## tetragonal Hf<sub>4</sub>MnRh<sub>3</sub> (P4/mmm)
DFT-HSE06 results
remark: doubtful: it includes the strain energy of another functional's geometry
ΔH<sub>f</sub>: -0.66 eV per atom

## MgScPtAu (F-43m), (110) surface, 6.9 Å film
MS0 results
electronic density of states near the Fermi level (within about 0.2 eV): 0.608 states/eV per atom

## tetragonal CoSn<sub>4</sub>(110) (I4<sub>1</sub>/acd), 8.7 Å thick layer
DFT-PBEsol results
average nearest-neighbor distance: 2.605 Å
film thickness t from the outermost nuclear positions: 7.543 Å
shortest interatomic distance: 2.493 Å

## tetragonal Ta<sub>4</sub>W<sub>5</sub> (I4/mmm), Nb atom occupying a W lattice site (next to 8 W), 1 out of 15
DFT-r2SCAN results
electronic density of states near the Fermi level (within about 0.4 eV): 0.725 states/eV per atom

## tetragonal Nb<sub>2</sub>Mo(001) (I4/mmm), 9.7 Å thick layer
WC results
electronic density of states near the Fermi level (within about 0.2 eV): 1.207 states/eV per atom

## rhombohedral FrRuF<sub>6</sub>(11-20) (R-3m), 8.1 Å thick layer
r2SCAN+D3(BJ) results
maximum site-projected spin moment: 1.826 μ_B

## cubic perovskite BTO
HSE03 results
calculated E<sub>gap</sub>: 2.95 eV
experiment: band gap 3.41 eV (thermal gap from high-temperature equilibrium conductivity (above 600 C), conductivity minimum vs PO2)

## hexagonal CaCuAs(10-10) (P-62m), 5.8 Å thick layer
DFT (LDA) results
remark: doubtful: it includes the strain energy of another functional's geometry
surface energy per unit area: 1.23 J m⁻²

## orthorhombic CaTi<sub>2</sub>O<sub>4</sub> (Cmcm), P atom occupying an O lattice site (next to 2 Ca and 3 Ti), 1 out of 24
DFT-HSE06 results
electronic density of states near the Fermi level (within about 0.4 eV): 0.098 states/eV per atom

## orthorhombic SnS (tin(II) sulfide) (P2<sub>1</sub>2<sub>1</sub>2<sub>1</sub>), (001)-oriented surface, 13.9 Å thick layer
WC results
calculated lowest direct bandgap: 1.033 eV
experiment: bulk SnS (orthorhombic puckered-layer (Pmcn), Pnma): smallest direct gap 1.28 eV (300 K, polarized reflection/transmission)

## tetragonal Mg<sub>5</sub>Pd<sub>4</sub>Sn (P4/mmm)
DFT-PBEsol results
lowest Γ-point phonon frequency excluding acoustic modes (imaginary reported as negative): 40.91 cm^-1

## triclinic Mg<sub>2</sub>Ta<sub>2</sub>O<sub>7</sub>(010) (P-1), 15.4 Å thick layer
DFT-PBEsol results
valence band maximum below the vacuum level: 6.74 eV

## monoclinic Na<sub>2</sub>MnSiO<sub>4</sub> (sodium manganese silicate) (Pc), Li atom occupying a Na lattice site (site 1 of 2), 1 out of 8
DFT-r2SCAN results
substitution energy E<sub>sub</sub>: -0.30 eV

## tetragonal CsK<sub>3</sub>Te<sub>2</sub>Cl<sub>8</sub>I<sub>4</sub> (P-4m2)
DFT-PBEsol results
m<sub>e</sub>*: 0.39 m0

## monoclinic PbZnCd<sub>2</sub>SSe<sub>3</sub> (Pm)
AM05 results
remark: doubtful: it includes the strain energy of another functional's geometry
ΔH<sub>f</sub>: -0.49 eV per atom

## monoclinic Ba<sub>4</sub>TeI<sub>4</sub>(010) (C2/m), 7.3 Å thick layer
DFT-PBEsol results
average nearest-neighbor distance: 3.337 Å
film thickness t from the outermost nuclear positions: 5.282 Å
shortest interatomic distance: 3.259 Å

## cubic Ti<sub>5</sub>Rh<sub>3</sub> (Im-3m), Co atom occupying a Rh lattice site, 1 out of 12
rMS-RPBEl results
remark: doubtful: it includes the strain energy of another functional's geometry
substitution energy E<sub>sub</sub>: 1.17 eV

## orthorhombic SrBiCuS<sub>2</sub>Te (Cmcm)
DFT-r2SCAN results
harmonic average of the effective mass of holes over crystal directions: 0.787 m0

## monoclinic LuTaO<sub>4</sub> (lutetium tantalate) (P2/c)
DFT-HSE06 results
calculated widest band gap in the vicinity of the Fermi level: 6.084 eV
calculated HOMO-LUMO gap: 6.084 eV

## Ba5Al6 (P-6m2), Ca substituting for Ba (16-fold site), 1 in 15
TASK results
electronic density of states near the Fermi level (within about 0.4 eV): 0.590 states/eV per atom

## hexagonal LiNbO<sub>2</sub> (lithium niobite) (P6<sub>3</sub>/mmc), Ir atom occupying a Li lattice site, 5.56% Ir doping
DFT-PBEsol results
net magnetic moment of the simulation cell (spin only): 2 μ_B
maximum site-projected spin moment: 1.290 μ_B

## BaSrCd2Cr4O16 (P-4m2)
r2SCAN+rVV10 results
ΔH<sub>f</sub>: -2.08 eV per atom

## monoclinic Cu<sub>2</sub>HgGeS<sub>3</sub>Te (Cm)
r2SCAN+SOC results
remark: doubtful: the gap is so narrow that the bands may be inverted
m<sub>e</sub>*: 0.09 m0

## Ba3VO5 (I4/mcm)
r2SCAN+D3(BJ) results
maximum site-projected spin moment: 0.756 μ_B